DFT results

* BaSiN2 (Cmce, orthorhombic), (001) slab, slab thickness = 7.6 Å: HSE06@PBE calculated E_gap 2.8 eV [experiment: bulk BaSiN2 (Cmce): optical gap = 4.1 eV (roughly, at an unstated temperature)]
* Ru2SrAs2 (I4/mmm, tetragonal), (100) slab, slab thickness = 6.2 Å: PBE density of electronic states g(E) within roughly 0.2 eV on either side of the Fermi level 0.586 states/eV per atom
* CrTiC2 (R-3m, rhombohedral), (11-20) slab, slab thickness = 7.3 Å: LDA (remark: doubtful) work function 4.5 eV
* HfSSe (P3m1, trigonal): PBE+D3(BJ) cell volume per atom 23 Å3/atom
* GaAlIn2P4 (Cm, monoclinic): r2SCAN+D4 calculated E_gap 1.7 eV [experiment: Al0.25Ga0.25In0.5P (alloy, F-43m): band gap = 2.25 eV (disordered alloy, at direct-indirect crossover composition)]
* wurtzite ZnSe (P63mc), (10-10) surface, 3.5 Å film: PBE γ_surf 0.2 J/m² [experiment: ZnSe (F-43m): surface energy = 0.6 J/m² ((110) face, fracture energy, fracture experiments)]
* Mg2AgLa (Fm-3m): PET-OMAD-S (machine-learned potential) Voigt–Reuss–Hill shear modulus 6.98 GPa, aggregate Young's modulus Y (VRH) 19.85 GPa, elastic stiffness coefficient c11 50.23 GPa, elastic stiffness coefficient c12 39.21 GPa, elastic stiffness coefficient c44 8.17 GPa, maximum phonon frequency at Γ (simulation cell) 215.4 1/cm
* L12 Ag3Mg (Pm-3m), (111) surface, 4.8 Å film: PBE avg. NN distance rNN 2.891 Å, geometric slab thickness excluding atomic radii 2.401 Å, minimum atomic pair distance r_min 2.891 Å
* GaIn3Te3Se (Immm, orthorhombic): r²SCAN formation energy per atom -0.4 eV/atom
* WSe2, W-site Nb (Nb_W) in a sheet, x_Nb = 25%: r²SCAN distance between the outermost atomic planes 3.325 Å, average of the 6 shortest interatomic distances from the doping site 2.577 Å, relative change in area per atom 2.937 %
* ordered Sn0.25Si0.75 (P3m1, trigonal), neutral Si on the Sn site (Si_Sn), tin-rich, 36 atoms/cell: SevenNet-0 (machine-learned potential) defect formation enthalpy ΔHf -0.6 eV
* Nb2PdS6 (C2/m, monoclinic), nanosheet, 2-layer: LDA work function 5.7 eV
* ordered Ga0.4Al0.6Sb (R3m, rhombohedral): SevenNet-0 (machine-learned potential) cell volume per atom 30 Å3/atom
* Zr3CN2 (P-3m1, trigonal), neutral C on the N site (C_N), 24 atoms per supercell: PBEsol average nearest-neighbor outward relaxation at the defect site -0.007 Å, maximum host-atom displacement 0.019 Å
* YLaO3 (P3m1, trigonal), with +2% equibiaxial strain applied parallel to (0001): r²SCAN calculated largest gap near EF 4.386 eV, calculated energy of the lowest unoccupied state relative to the highest occupied state 4.386 eV
* Si2CO2 (I-4m2, tetragonal): LDA formation energy per atom -1.7 eV/atom